We ran PET-OMAD-S (machine-learned potential) on tetragonal Al3PAs2 (I-4m2) and found that its Hill-averaged shear modulus G_H is 37.45 GPa, its VRH-averaged elastic modulus E is 95.77 GPa, its elastic stiffness constant C11 is 130.8 GPa, its elastic stiffness constant C12 is 30.88 GPa, its elastic stiffness constant C13 is 55.27 GPa and its elastic stiffness constant C33 is 104.8 GPa.
When rhombohedral AlGa3P3N (R3m) is calculated with GFN1-xTB (tight binding), the Hill-averaged shear modulus G_H is 37.91 GPa, the VRH-averaged elastic modulus E is 96.79 GPa, the elastic stiffness constant C11 is 126.6 GPa, the elastic stiffness constant C12 is 45.81 GPa, the elastic stiffness constant C13 is 39.67 GPa and the elastic stiffness constant C33 is 146.8 GPa.
We ran GGA-PBEsol on hexagonal ScN (P63mc) (same cell size and shape as InN) and found that its Hill-averaged shear modulus G_H is 52.27 GPa, its VRH-averaged elastic modulus E is 133.5 GPa, its elastic stiffness constant C11 is 183.2 GPa, its elastic stiffness constant C12 is 77.53 GPa and its elastic stiffness constant C13 is 66.36 GPa.
We ran PET-MAD-S 1.6 (machine-learned potential) on monoclinic In6PAs2Sb3 (Pm) and found that its Hill-averaged shear modulus G_H is 22.81 GPa and its VRH-averaged elastic modulus E is 59.36 GPa.
When orthorhombic InAl2As3 (Imm2) is calculated with PET-OMAD-S (machine-learned potential), the Hill-averaged shear modulus G_H is 30.71 GPa and the VRH-averaged elastic modulus E is 79.10 GPa.
When orthorhombic GeSn4C (Imm2) is calculated with PET-MAD-S 1.6 (machine-learned potential), the Hill-averaged shear modulus G_H is 23.86 GPa and the VRH-averaged elastic modulus E is 63.20 GPa.
When L10 NiCu (P4/mmm) is calculated with EAM (force field), the Hill-averaged shear modulus G_H is 74.54 GPa, the VRH-averaged elastic modulus E is 190.9 GPa, the elastic stiffness constant C11 is 270.2 GPa, the elastic stiffness constant C12 is 52.91 GPa, the elastic stiffness constant C13 is 115.8 GPa and the elastic stiffness constant C33 is 198.2 GPa. Measurements on Cu0.5Ni0.5 (alloy, Fm-3m) find a Young's modulus of 200 GPa (film, homogeneous annealed foil, (111) texture, in-plane, microtensile test).
We ran GGA-PBEsol on Mg3PAs (Pmm2) and found that its Hill-averaged shear modulus G_H is 29.60 GPa and its VRH-averaged elastic modulus E is 74.37 GPa.
We ran MACE-MPA-0+D3(BJ) (machine-learned potential) on trigonal Hg2ZnSTe2 (P3m1) and found that its Hill-averaged shear modulus G_H is 8.46 GPa, its VRH-averaged elastic modulus E is 23.77 GPa, its elastic stiffness constant C11 is 52.41 GPa, its elastic stiffness constant C12 is 39.83 GPa, its elastic stiffness constant C13 is 27.78 GPa and its elastic stiffness constant C33 is 78.35 GPa.
We ran PET-MAD-S 1.6 (machine-learned potential) on tetragonal Ca2As (I4/mmm) and found that its Hill-averaged shear modulus G_H is 33.12 GPa, its VRH-averaged elastic modulus E is 79.68 GPa, its elastic stiffness constant C11 is 83.11 GPa, its elastic stiffness constant C12 is 16.80 GPa, its elastic stiffness constant C13 is 22.07 GPa and its elastic stiffness constant C33 is 121.9 GPa.
When MgSiN2 (P3m1) (on the lattice of MgGeN2) is calculated with PET-OMat-S+D3(BJ) (machine-learned potential), the Hill-averaged shear modulus G_H is 74.75 GPa, the VRH-averaged elastic modulus E is 177.1 GPa, the elastic stiffness constant C11 is 204.1 GPa, the elastic stiffness constant C12 is 57.95 GPa, the elastic stiffness constant C13 is 24.03 GPa and the elastic stiffness constant C33 is 222.8 GPa. Experiment gives unstrained MgSiN2 (Pna21) a shear modulus of 113 GPa (powder) and a Young's modulus of 281 GPa (powder).
When cubic Ca3SnS (Pm-3m) (same cell size and shape as Ca3GeS) is calculated with PET-OMAD-S (machine-learned potential), the Hill-averaged shear modulus G_H is 30.40 GPa, the VRH-averaged elastic modulus E is 75.00 GPa, the elastic stiffness constant C11 is 117.2 GPa, the elastic stiffness constant C12 is 11.80 GPa and the elastic stiffness constant C44 is 20.68 GPa.
We ran PET-OMat-S (machine-learned potential) on cubic CaAl2 (Fd-3m) (same cell size and shape as CaIr2) and found that its Hill-averaged shear modulus G_H is 67.08 GPa, its VRH-averaged elastic modulus E is 164.6 GPa, its elastic stiffness constant C11 is 185.7 GPa, its elastic stiffness constant C12 is 57.73 GPa, its elastic stiffness constant C44 is 69.24 GPa and its ν_VRH is 0.227.
We ran rigid-ion Morse (force field) on Ba2ZrSnO6 (P4/mmm) and found that its Hill-averaged shear modulus G_H is 99.08 GPa, its VRH-averaged elastic modulus E is 248.2 GPa, its elastic stiffness constant C11 is 324.8 GPa, its elastic stiffness constant C12 is 88.76 GPa, its elastic stiffness constant C13 is 90.32 GPa and its elastic stiffness constant C33 is 314.8 GPa.
We ran PET-MAD-S 1.6 (machine-learned potential) on tetragonal In2GaSb3 (I-4m2) and found that its Hill-averaged shear modulus G_H is 23.70 GPa, its VRH-averaged elastic modulus E is 60.26 GPa, its elastic stiffness constant C11 is 79.66 GPa, its elastic stiffness constant C12 is 17.94 GPa, its elastic stiffness constant C13 is 33.69 GPa and its elastic stiffness constant C33 is 65.54 GPa.
We ran PET-OMAD-S (machine-learned potential) on rhombohedral Ti4VC5 (R-3m) and found that its Hill-averaged shear modulus G_H is 159.4 GPa, its VRH-averaged elastic modulus E is 398.1 GPa, its elastic stiffness constant C11 is 470.5 GPa, its elastic stiffness constant C12 is 150.4 GPa, its elastic stiffness constant C13 is 172.9 GPa and its elastic stiffness constant C33 is 444.2 GPa.